DFT results

When ZnMgSe2 in Pmc21 is calculated with MACE-MPA-0 (machine-learned potential), the average volume per atom is 26 Å^3/atom.

We ran GGA-PBEsol on Ti2ZrPb3O9 in Pmm2 (-0.75% strain applied along the [100] axis) and found that its elastic strain energy is 0.352 meV atom⁻¹ and its uniaxial tensile stress (negative in compression) is -1.071 GPa.

When Al2PBi in R3m (+1.5% (11-20) biaxial strain) is calculated with GGA-PBE, the cell length a is 4.237 angstrom, the c-axis lattice parameter is 21.09 angstrom, the density is 4.521 g cm⁻³, the mean nearest-neighbour (NN) spacing is 2.504 angstrom, the smallest first-neighbour distance of phosphorus is 2.408 angstrom and the maximum first-shell bond length around phosphorus is 2.549 angstrom.

We ran GGA-PBEsol on GeSi2O6 in C222 (+2.4% (100) biaxial strain) and found that its elastic strain energy is 8.737 meV atom⁻¹ and its ⟨σ_∥⟩ (tension positive) is 3.998 GPa.

We ran PBEsol+U on V3HfO8 in P2/m and found that its largest on-site spin moment is 1.096 Bohr magnetons.

We ran HSE03 on GaCs4PCl12 in R-3m and found that its calculated lowest direct bandgap is 1.736 eV.

We ran PET-OMat-S (machine-learned potential) on Al3P2As in P3m1 and found that its average volume per atom is 22 Å^3/atom.

When BN in F-43m (at 1.5 GPa) is calculated with GGA-PBE, the ε(0) is 7. As measured, BN (zincblende, F-43m) at ambient pressure has a static permittivity of 7.1.

We ran GGA-PBE on SiAs2O7 in P63/m and found that its density is 3.581 g cm⁻³, its mean nearest-neighbour (NN) spacing is 1.717 angstrom, its cell length a is 4.927 angstrom, its c-axis lattice parameter is 12.79 angstrom and its average distance from the As site to its 4 nearest neighbors is 1.712 angstrom.

We ran PET-OMAD-S (machine-learned potential) on Al5Co2 in C2/m (+0.8% (100) biaxial strain) and found that its elastic strain energy is 1.252 meV atom⁻¹ and its ⟨σ_∥⟩ (tension positive) is 1.865 GPa.

We ran DFT-LDA on TiTaN2 in P4/mmm (+0.8% (001) biaxial strain) and found that its electronic density of states near the Fermi level (within about 0.2 eV) is 0.418 states/eV per atom, its avg. Fermi velocity v_F is 8.778 10⁵ m/s, its elastic strain energy is 3.241 meV atom⁻¹ and its ⟨σ_∥⟩ (tension positive) is 6.668 GPa.

When alpha-cristobalite SiO2 in P41212 (+1.2% strain applied along the [100] axis) is calculated with BKS (force field), the average volume per atom is 13 Å^3/atom. When unstrained SiO2 (P41212) is measured, the volume is 14.36 Å³/atom (301 K, diffraction).